Simulation summary

The neutral point defect V_{Ga} in triclinic InGaB2As4 [No. 1] (32-atom supercell) was studied in r²SCAN, where its computed largest spacing between adjacent energy levels near the Fermi level equals 0.549 eV and its computed E_gap (HOMO-LUMO) equals 0.000 eV.

Within HSE06, the point defect B_{C} in cubic LiCoC4O4 [No. 215] (dopant: B, 12.5%) is found to have a computed largest spacing between adjacent energy levels near the Fermi level of 2.354 eV, a computed E_gap (HOMO-LUMO) of 2.265 eV, a total spin moment per cell of 1 Bohr magnetons and a maximum spin magnetic moment on a single atom of 0.585 Bohr magnetons.

zinc-blende InAs was studied in HSE06 (remark: doubtful), where its computed largest spacing between adjacent energy levels near the Fermi level equals 0.374 eV. In the lab, it shows a band gap of 0.36 eV (zinc blende).

Within optB88-vdW, rhombohedral Mg3V2O8 [No. 166] is found to have a computed largest spacing between adjacent energy levels near the Fermi level of 3.473 eV and a computed E_gap (HOMO-LUMO) of 3.473 eV. In experiments on Mg3V2O8 (Cmce), the optical gap is 3.85 eV (fundamental absorption boundary, optical absorption).

delafossite CuAlO2 [No. 166] was studied in HISS, where its computed largest spacing between adjacent energy levels near the Fermi level equals 4.426 eV and its computed E_gap (HOMO-LUMO) equals 4.426 eV.

The point defect Sc_{Ge} in tetragonal GeS2 [No. 137] (on 1 of 8 sublattice sites) was studied in HSE06+D3(BJ), where its computed largest spacing between adjacent energy levels near the Fermi level equals 1.786 eV and its computed E_gap (HOMO-LUMO) equals 0.000 eV. In the lab, undoped GeS2 (amorphous) shows an optical gap of 3.07 eV (298 K, Tauc gap).

The point defect Cl_{O} (2-fold site) in orthorhombic SrV3O7 [No. 59] (dopant: Cl, 3.57%) was studied in HSE06, where its computed largest spacing between adjacent energy levels near the Fermi level equals 3.184 eV, its computed E_gap (HOMO-LUMO) equals 3.184 eV, its total spin moment per cell equals 13 Bohr magnetons and its maximum spin magnetic moment on a single atom equals 1.587 Bohr magnetons.

Within HSE06, P substituting for Te in Sr2OTe [P4/nmm] (1 in 8) is found to have a computed largest spacing between adjacent energy levels near the Fermi level of 1.291 eV, a computed E_gap (HOMO-LUMO) of 1.163 eV and a total spin moment per cell of 1 Bohr magnetons.

Within r²SCAN, the point defect Zr_{Bi} in pyroxene-type BiGaO3 (on 1 of 8 sublattice sites) is found to have a computed largest spacing between adjacent energy levels near the Fermi level of 1.417 eV and a computed E_gap (HOMO-LUMO) of 0.551 eV.

Within SG4, trigonal HfZr2TiS8 [No. 156] is found to have a computed largest spacing between adjacent energy levels near the Fermi level of 0.434 eV and a computed E_gap (HOMO-LUMO) of 0.434 eV.

Within mTASK, orthorhombic Cd8STe7 [No. 38] is found to have a computed largest spacing between adjacent energy levels near the Fermi level of 1.933 eV and a computed E_gap (HOMO-LUMO) of 1.933 eV.

Within r2SCAN+rVV10, the point defect Fe_{Ge} in hexagonal-diamond Ge (on 1 of 48 sublattice sites) is found to have a computed largest spacing between adjacent energy levels near the Fermi level of 0.499 eV and a computed E_gap (HOMO-LUMO) of 0.499 eV.

Within HISS, orthorhombic CsRbHgSn [No. 38] is found to have a computed largest spacing between adjacent energy levels near the Fermi level of 0.632 eV and a computed E_gap (HOMO-LUMO) of 0.632 eV.

Within mBJ, the point defect As_{Sn} (5-fold site) in monoclinic Sr4Sn4O11 [No. 6] (on 1 of 8 sublattice sites) (remark: doubtful) is found to have a computed largest spacing between adjacent energy levels near the Fermi level of 1.290 eV.

Within HSE06, rhombohedral Cd7S6Se [No. 160] is found to have a computed largest spacing between adjacent energy levels near the Fermi level of 1.715 eV and a computed E_gap (HOMO-LUMO) of 1.715 eV.

The point defect Pt_{Zr} in ferroelectric orthorhombic ZrO2 (on 1 of 16 sublattice sites) was studied in HSE06, where its computed largest spacing between adjacent energy levels near the Fermi level equals 4.177 eV and its computed E_gap (HOMO-LUMO) equals 4.177 eV. As measured, undoped ZrO2 (phase not stated) has a band gap of 5.8 eV (indirect).

Zn substituting for Fe in ZrTiFe2Ir2Al2 [P-4m2] (1 in 8) was studied in DSH, where its computed largest spacing between adjacent energy levels near the Fermi level equals 1.430 eV and its computed E_gap (HOMO-LUMO) equals 1.430 eV.

Within M11, the point defect Hg_{Zn} in orthorhombic Cd3ZnSe4 [No. 25] (on 1 of 4 sublattice sites) is found to have a computed largest spacing between adjacent energy levels near the Fermi level of 5.992 eV and a computed E_gap (HOMO-LUMO) of 5.992 eV.

Within HSE06, a neutral O vacancy (next to 4 Sc) in SrSc2O4 [Cmcm] (42-atom cell) is found to have a computed largest spacing between adjacent energy levels near the Fermi level of 2.814 eV and a computed E_gap (HOMO-LUMO) of 1.244 eV.

Within GW (G0W0 from r2SCAN), monoclinic Ga2Ge2O7 [No. 14] is found to have a computed largest spacing between adjacent energy levels near the Fermi level of 5.173 eV and a computed E_gap (HOMO-LUMO) of 5.173 eV.

Within evGW0@PBEsol, tetragonal RbMgBi [No. 129] is found to have a computed largest spacing between adjacent energy levels near the Fermi level of 0.715 eV and a computed E_gap (HOMO-LUMO) of 0.715 eV.

Te substituting for Zn in ZnWO4 [P2/c] (1 in 4) was studied in RS-DDH, where its computed largest spacing between adjacent energy levels near the Fermi level equals 2.866 eV and its computed E_gap (HOMO-LUMO) equals 0.647 eV.

Within N12-SX, an atomically thin sheet of LuScS2Br2 is found to have a computed largest spacing between adjacent energy levels near the Fermi level of 3.394 eV and a computed E_gap (HOMO-LUMO) of 3.394 eV.

The point defect Zr_{Nb} in monoclinic YNbO4 [No. 13] (on 1 of 4 sublattice sites) was studied in PBE0, where its computed largest spacing between adjacent energy levels near the Fermi level equals 4.260 eV, its computed E_gap (HOMO-LUMO) equals 1.175 eV, its total spin moment per cell equals 1 Bohr magnetons and its maximum spin magnetic moment on a single atom equals 0.359 Bohr magnetons. Measurements on undoped YNbO4 (C2/c) find a band gap of 4.4 eV (transmittance).